DFT results

Within vdW-DF, CuNaSe (space group P-6m2, No. 187) is found to have a bulk modulus K of 36 GPa.
Zn2CdBe3Se6 (space group P3m1, No. 156) was studied in r2SCAN+D3(BJ)-ATM, where its mean atomic volume equals 21 Å³ per atom.
Within DFT-HSE06, CaSrO2 (space group P4/mmm, No. 123) is found to have a mass density of 4.260 g cm⁻³, an average nearest-neighbour interatomic distance of 2.495 Å, an a-axis length of 3.532 Å, a c-axis lattice parameter of 4.990 Å and a mean bond length between the Sr site and its 6 nearest neighbours of 2.497 Å.
Within TPSSh, Sn2Ge2SSe3 (space group R3m, No. 160) is found to have a calculated band gap Eg of 0.5 eV.
Within rev-vdW-DF2, Sn3NO4F3 (space group R3) (at 10 GPa) is found to have a calculated minimum direct band gap of 1.214 eV.
Within rVV10, Sn4SeTe7 (space group Cm, No. 8) (in the unit cell of Mo4SeTe7) is found to have a density of electronic states g(E) within roughly 0.4 eV on either side of the Fermi level of 0.592 states/eV per atom.
Within DFT-r2SCAN, Mg2ZnSSe2 (space group Cmc21) is found to have a lowest zone-center optical phonon frequency (negative if imaginary) of 63.26 cm^-1, an average high-frequency dielectric constant of 4.624 and a direction-averaged n(0) of 2.150.
ScInN2 (space group R-3m) (+0.8% biaxial strain in the (0001) plane) was studied in DFT-PBEsol, where its strain energy Es equals 2.005 meV atom⁻¹ and its average of the two in-plane principal stresses (tension taken as positive) equals 3.420 GPa.
GaYCO (space group R-3m, No. 166) (in the unit cell of YAlCO) was studied in SOGGA, where its calculated band gap Eg equals 0.9 eV.
wulfenite (lead molybdate) (space group I41/a, No. 88) was studied in RS-DDH, where its calculated band gap Eg equals 4.1 eV.
Within DFT-PBEsol, Pb5SSe3Te (space group R3m) is found to have a second-order elastic constant C33 of 74.94 GPa, a second-order elastic constant C44 of 47.69 GPa, an isotropic Poisson ratio (VRH) of 0.263, a polycrystalline longitudinal sound velocity of 3.346 km/s, a polycrystalline transverse sound velocity of 1.899 km/s and a Debye temperature ΘD from the average sound velocity of 205.1 K.
nickel stannate (space group R3c, No. 161) was studied in DFT-r2SCAN (remark: not the ground state), where its total magnetic moment per atom equals 0.4 μB/atom.
Within DFT-PBEsol, Ca2SeTe (space group R-3m, No. 166) is found to have a formation energy of -1.8 eV/atom.
hcp Rh (space group P63/mmc) was studied in rMS-RPBEl, where its mean atomic volume equals 14 Å³ per atom. When Rh (Fm-3m) is measured, the volume is 13.75 Å³/atom (diffraction).
Ga5InAs6 (space group P31m, No. 157) (uniaxially strained by +3% along [11-20]) was studied in DFT-PBEsol, where its calculated band gap Eg equals 0.0 eV.
Within DFT-HSE06, MoCo (space group P4/mmm) (on the lattice of MoIr) is found to have a lowest zone-center optical phonon frequency (negative if imaginary) of 209.4 cm^-1.